Computed values

Calculations on Bi7As3 (Cm, monoclinic) (-3% biaxial strain in the (010) plane) with GGA-PBE yield a cell length a of 8.162 Å, a unit-cell edge length b of 4.432 Å, a length of lattice vector c of 17.40 Å, a ρ of 8.945 g cm⁻³, a mean nearest-neighbour distance of 2.860 Å and a minimum distance from Bi to its nearest neighbors of 2.792 Å. Calculations on AlScGa4In2O12 (P1, triclinic) with GGA-PBEsol yield a cell length a of 6.188 Å, a unit-cell edge length b of 6.222 Å, a length of lattice vector c of 6.971 Å, a ρ of 5.728 g cm⁻³ and a mean nearest-neighbour distance of 1.917 Å. With r²SCAN, we obtain for Nb2CAs MAX phase (-1.5% biaxial strain in the (0001) plane) a cell length a of 3.294 Å, a length of lattice vector c of 12.03 Å, a ρ of 8.012 g cm⁻³, a mean nearest-neighbour distance of 2.329 Å, a minimum distance from As to its nearest neighbors of 2.667 Å and a d_max from As to its first coordination shell of 2.667 Å. In experiments on unstrained Nb2CAs (MAX phase, P63/mmc), a = 3.31, c = 11.9 Å. In experiments on unstrained Nb2CAs (P63/mmc), the density is 8.05 g/cm³. With GGA-PBE, we obtain for δ′-niobium nitride (P63/mmc, hexagonal) (-3% biaxial strain in the (11-20) plane) a cell length a of 2.932 Å, a length of lattice vector c of 5.397 Å, a ρ of 8.624 g cm⁻³, a mean nearest-neighbour distance of 2.161 Å, a minimum distance from Nb to its nearest neighbors of 2.161 Å and a d_max from Nb to its first coordination shell of 2.192 Å. Measurements on unstrained NbN (cubic, Fm-3m) find a density of 8.47 g/cm³ (298 K). Measurements on unstrained NbN (δ', anti-NiAs type, P63/mmc) find a = 2.968, c = 5.535 Å (nominal formula, NbNx). Calculations on NiCoMn2 (P2/m, monoclinic) (-1.2% biaxial strain in the (001) plane) with GGA-PBEsol yield a cell length a of 4.135 Å, a unit-cell edge length b of 2.394 Å, a length of lattice vector c of 4.265 Å, a ρ of 9.458 g cm⁻³, a mean nearest-neighbour distance of 2.389 Å and a minimum distance from Co to its nearest neighbors of 2.389 Å. With PBE+D3(BJ), we obtain for H4MgCdO4 (C2/m, monoclinic) a cell length a of 10.86 Å, a unit-cell edge length b of 3.323 Å, a length of lattice vector c of 5.875 Å, a ρ of 3.794 g cm⁻³, a mean nearest-neighbour distance of 1.218 Å and an angle between the a and c axes of the conventional cell of 122.3 deg. With GGA-PBEsol, we obtain for TiMoCN (Cm) a cell length a of 5.095 Å, a unit-cell edge length b of 8.852 Å, a length of lattice vector c of 5.640 Å, a ρ of 6.652 g cm⁻³, a mean nearest-neighbour distance of 2.025 Å and an angle between the a and c axes of the conventional cell of 90.06 deg. With GGA-PBEsol, we obtain for LaNiIn2 (Cmmm) a cell length a of 4.504 Å, a unit-cell edge length b of 18.61 Å, a length of lattice vector c of 4.390 Å, a ρ of 7.712 g cm⁻³, a mean nearest-neighbour distance of 2.742 Å and a minimum distance from In to its nearest neighbors of 2.502 Å. With GGA-PBE, we obtain for NbTa3C2N2 (P3m1, trigonal) (+2% uniaxial strain along [0001]) a cell length a of 3.240 Å, a length of lattice vector c of 12.05 Å, a ρ of 10.43 g cm⁻³, a mean nearest-neighbour distance of 2.059 Å, a minimum distance from Ta to its nearest neighbors of 2.048 Å and a d_max from Ta to its first coordination shell of 2.115 Å. With rev-vdW-DF2, we obtain for Ge4SSe3 (Pm) (at 2 GPa) a cell length a of 4.237 Å, a unit-cell edge length b of 3.821 Å, a length of lattice vector c of 10.65 Å, a ρ of 5.388 g cm⁻³, a mean nearest-neighbour distance of 2.533 Å and a minimum distance from Ge to its nearest neighbors of 2.427 Å. Calculations on InGaO3 (R3c) (-0.8% uniaxial strain along [11-20]) with GGA-PBEsol yield a cell length a of 5.265 Å, a length of lattice vector c of 13.83 Å, a ρ of 7.020 g cm⁻³, a mean nearest-neighbour distance of 1.974 Å, a minimum distance from Ga to its nearest neighbors of 1.937 Å and a d_max from Ga to its first coordination shell of 2.111 Å. With GGA-PBE, we obtain for BiBa2 (I4/mmm, tetragonal) (+2% biaxial strain in the (001) plane) a cell length a of 5.480 Å, a length of lattice vector c of 19.14 Å, a ρ of 5.588 g cm⁻³, a mean nearest-neighbour distance of 3.633 Å, a minimum distance from Ba to its nearest neighbors of 3.574 Å and a d_max from Ba to its first coordination shell of 4.721 Å. With GGA-PBE, we obtain for ZnMg2O3 (P-6m2, hexagonal) (+1.2% uniaxial strain along [1-100]) a cell length a of 3.540 Å, a length of lattice vector c of 12.88 Å, a ρ of 3.885 g cm⁻³, a mean nearest-neighbour distance of 2.034 Å, a minimum distance from Mg to its nearest neighbors of 2.033 Å and a d_max from Mg to its first coordination shell of 2.161 Å. Calculations on W2Zr (Fd-3m, cubic) with GGA-PBE yield a cell length a of 7.655 Å, a ρ of 13.59 g cm⁻³, a mean nearest-neighbour distance of 2.862 Å, a minimum distance from W to its nearest neighbors of 2.707 Å and a d_max from W to its first coordination shell of 2.707 Å. Experiment gives W2Zr (Fd-3m) a = 7.621 Å (C15) and a density of 14.31 g/cm³ (Cu2Mg type). With GGA-PBE, we obtain for AlB2P3 (P3m1, trigonal) a cell length a of 3.415 Å, a length of lattice vector c of 8.644 Å, a ρ of 2.692 g cm⁻³, a mean nearest-neighbour distance of 2.034 Å, a minimum distance from Al to its nearest neighbors of 2.242 Å and a d_max from Al to its first coordination shell of 2.387 Å. With GGA-PBEsol, we obtain for ZnGeCSe (I212121) (at 10 GPa) a cell length a of 4.755 Å, a unit-cell edge length b of 4.986 Å, a length of lattice vector c of 10.31 Å, a ρ of 6.225 g cm⁻³, a mean nearest-neighbour distance of 2.044 Å and a minimum distance from Ge to its nearest neighbors of 1.907 Å. Calculations on ZrRuSr2O6 (P4/mmm, tetragonal) (at 8 GPa) with GGA-PBE yield a cell length a of 4.014 Å, a length of lattice vector c of 8.027 Å, a ρ of 5.951 g cm⁻³ and a mean nearest-neighbour distance of 2.147 Å. With GGA-PBE, we obtain for Pt3TiSi4 (Pm, monoclinic) (at 6 GPa) a cell length a of 5.538 Å, a unit-cell edge length b of 3.515 Å, a length of lattice vector c of 6.150 Å, a ρ of 10.34 g cm⁻³, a mean nearest-neighbour distance of 2.446 Å and a minimum distance from Pt to its nearest neighbors of 2.405 Å. With GGA-PBE, we obtain for Ni3Co3Fe2 (Pmmm, orthorhombic) (+1.5% biaxial strain in the (001) plane) a cell length a of 3.574 Å, a unit-cell edge length b of 3.595 Å, a length of lattice vector c of 7.001 Å, a ρ of 8.577 g cm⁻³, a mean nearest-neighbour distance of 2.496 Å and a minimum distance from Ni to its nearest neighbors of 2.490 Å. With PBE+U, we obtain for GdMoO4Br (P-1) a cell length a of 7.082 Å, a unit-cell edge length b of 7.407 Å and a length of lattice vector c of 11.05 Å. Calculations on W3Ta3N4 (P4mm, tetragonal) with r²SCAN yield a cell length a of 3.030 Å, a length of lattice vector c of 12.73 Å, a ρ of 16.34 g cm⁻³, a mean nearest-neighbour distance of 2.188 Å, a minimum distance from W to its nearest neighbors of 2.177 Å and a d_max from W to its first coordination shell of 2.284 Å. Calculations on Sn3GeSi2 (P3m1, trigonal) with GGA-PBE yield a cell length a of 4.321 Å, a length of lattice vector c of 10.58 Å, a ρ of 4.708 g cm⁻³, a mean nearest-neighbour distance of 2.570 Å, a minimum distance from Sn to its nearest neighbors of 2.631 Å and a d_max from Sn to its first coordination shell of 2.868 Å. With LDA, we obtain for TiZrBa2O6 (P4/mmm, tetragonal) (-2% uniaxial strain along [110]) a cell length a of 4.037 Å, a length of lattice vector c of 8.091 Å, a ρ of 6.421 g cm⁻³, a mean nearest-neighbour distance of 2.147 Å, a minimum distance from Zr to its nearest neighbors of 2.019 Å and a d_max from Zr to its first coordination shell of 2.118 Å. With GGA-PBEsol, we obtain for dihafnium nitride (Hf2N) (P42/mnm, tetragonal) a cell length a of 5.289 Å, a length of lattice vector c of 3.221 Å, a ρ of 13.68 g cm⁻³, a mean nearest-neighbour distance of 2.210 Å, a minimum distance from Hf to its nearest neighbors of 2.210 Å and a d_max from Hf to its first coordination shell of 2.221 Å. With GGA-PBEsol, we obtain for Ba2TiSnO6 (P4/mmm) (at 2.5 GPa) a cell length a of 4.041 Å, a length of lattice vector c of 8.042 Å, a ρ of 6.792 g cm⁻³, a mean nearest-neighbour distance of 2.151 Å, a minimum distance from Ti to its nearest neighbors of 1.931 Å and a d_max from Ti to its first coordination shell of 2.021 Å. With GGA-PBEsol, we obtain for ordered ZnS0.6Se0.4 (R3m, rhombohedral) a cell length a of 3.862 Å, a length of lattice vector c of 47.46 Å, a ρ of 4.722 g cm⁻³ and a mean nearest-neighbour distance of 2.340 Å. With r²SCAN, we obtain for KAsF6 (R-3) a cell length a of 7.306 Å, a length of lattice vector c of 7.172 Å, a ρ of 3.427 g cm⁻³ and a mean nearest-neighbour distance of 1.880 Å. Measurements on KAsF6 (R-3) find a = 7.348, c = 7.274 Å (291 K, diffraction). With GGA-PBEsol, we obtain for AlPtMo6 (P-4m2, tetragonal) a cell length a of 4.938 Å, a length of lattice vector c of 9.907 Å, a ρ of 10.97 g cm⁻³, a mean nearest-neighbour distance of 2.527 Å, a minimum distance from Pt to its nearest neighbors of 2.764 Å and a d_max from Pt to its first coordination shell of 2.784 Å. Calculations on FeK2Ge2O6 (C2221, orthorhombic) with PBE+U yield a cell length a of 6.637 Å, a unit-cell edge length b of 10.27 Å and a length of lattice vector c of 10.85 Å. Calculations on RuOsB4 (Pmm2, orthorhombic) (-2% biaxial strain in the (001) plane) with GGA-PBEsol yield a cell length a of 2.799 Å, a unit-cell edge length b of 4.556 Å, a length of lattice vector c of 4.073 Å, a ρ of 10.69 g cm⁻³, a mean nearest-neighbour distance of 1.897 Å and a minimum distance from Ru to its nearest neighbors of 2.153 Å. With GGA-PBEsol, we obtain for NiPt5Co2Si8 (Cm, monoclinic) (+1% uniaxial strain along [100]) a cell length a of 11.86 Å, a unit-cell edge length b of 6.880 Å, a length of lattice vector c of 5.348 Å, a ρ of 10.48 g cm⁻³, a mean nearest-neighbour distance of 2.322 Å and a minimum distance from Ni to its nearest neighbors of 2.345 Å. Calculations on ordered Sn0.5Si0.5O2 (Pmn21, orthorhombic) (+0.75% biaxial strain in the (100) plane) with GGA-PBEsol yield a cell length a of 2.948 Å, a unit-cell edge length b of 9.173 Å, a length of lattice vector c of 4.463 Å, a ρ of 5.801 g cm⁻³, a mean nearest-neighbour distance of 1.869 Å and a minimum distance from Sn to its nearest neighbors of 2.005 Å.